Crystal, Space group, System, Functional, Result, measured
MgZnO2, R3m, -4.5% biaxial strain in the (0001) plane, GW (G0W0@PBE), calculated smallest direct gap 3.362 eV, "MgZnO2 (alloy, P63mc): band gap = 4.5 eV (film)"
PbSnO3, P4mm, -, GLLB-SC, electron effective mass 0.31 m_e, -
RuMnAl2, P4/mmm, -, RPBE, density of states within about 0.2 eV of the Fermi level 0.561 states/eV per atom; mean Fermi velocity 3.536 10⁵ m/s; spin polarisation near the Fermi level -46.52 %; largest spin moment on one atom 2.390 μB, -
BaSnF6, P2/m, -, r2SCAN, volume 16.2 Å³/atom, -
MgZn3O4, Pm, -, PBEsol, formation energy -1.80 eV/atom, -
BaTiO3, Amm2, -, SevenNet-l3i5+D3(BJ) (machine-learned potential), volume 13.1 Å³/atom, volume = 12.87 Å³/atom (diffraction)
Ba2ZrTiO6, P4mm, -, WC, energy relative to the Fm-3m structure 2.13 meV/atom, -
TiNiSi, F-43m, -, PBE, lowest optical phonon at the zone centre (negative if imaginary) 293.5 cm⁻¹; birefringence (extraordinary less ordinary index) 0.000, -